orthorhombic ScSeCl in Pmmn by DFT (LDA) -> lowest optical phonon at the zone centre (negative if imaginary) 84.84 cm⁻¹
trigonal AlSc2N3 in P-3m1 by PBEsol on HSE06 bands with spin–orbit coupling -> hole mobility at 300 K (in the basal plane) 293.4 cm²/(V s), hole mobility at 300 K (along c) 746.9 cm²/(V s), hole mobility at 300 K (in the strained plane, on average) 293.4 cm²/(V s), hole mobility at 300 K (normal to the strained plane) 746.9 cm²/(V s)
monoclinic LiAuRb2Se2 in C2/m by DFT-PBEsol -> formation energy -0.88 eV per atom
orthorhombic Cd3BeSe2Te2 in Pmm2 by DFT-PBEsol -> calculated smallest direct gap 0.655 eV
InAlP2 in R3m by SevenNet-0 (machine-learned potential) (remark: without LO-TO splitting) -> highest zone-center phonon 409 cm⁻¹
trigonal IrLiSe2 in P-3m1 by DFT-r2SCAN -> hole mass (harmonic mean over directions) 0.724 m_e
monoclinic HgZn2O3 in C2/m by GAM -> volume 13.2 Å³ per atom
rhombohedral Mg3N2 (magnesium nitride) in R-3c by DD-RSH-CAM -> calculated smallest direct gap 2.521 eV; vs lab value: Mg3N2 (Ia-3): band gap 2.8 eV
monoclinic ordered Ga0.25Al0.75N in Cm by vdW-DF3-opt2 -> calculated smallest direct gap 3.530 eV; vs lab value: Ga0.25Al0.75N (alloy, wurtzite, P63mc): band gap 5.25 eV (film, 300 K, deep-UV photoluminescence)
trigonal Al6N5P in P31m, -1.2% (0001) biaxial strain by DD-PBE0 -> calculated smallest direct gap 4.670 eV
hexagonal AlSc3C in P6_3/mmc by DFT-PBEsol -> density of states within about 0.2 eV of the Fermi level 0.301 states/eV per atom
PtPdSi in P4/nmm by DFT-r2SCAN -> density of states within about 0.2 eV of the Fermi level 0.127 states/eV per atom, Drude plasma energy (mean over directions) 3.570 eV, Drude plasma energy (in the basal plane) 3.766 eV, Drude plasma energy (along c) 3.142 eV, resistivity times mean free path, ρλ (mean over directions) 33.12 10⁻¹⁶ Ω m², resistivity times mean free path, ρλ (in the basal plane) 29.56 10⁻¹⁶ Ω m²
Ta3RuN4 in P-3m1 by DFT-HSE06 -> volume 10.4 Å³ per atom
tetragonal Au3V in P4/mmm by DFT-HSE06 (remark: not the ground state; doubtful) -> volume 16.4 Å³ per atom
α-lithium oxide, +1.6% [110] uniaxial strain by DFT-HSE06 -> calculated smallest direct gap 7.011 eV
B2 cobalt monosilicide, shear strain of +2.25% between the [001] and [110] directions by DFT-r2SCAN -> lowest optical phonon at the zone centre (negative if imaginary) 267.9 cm⁻¹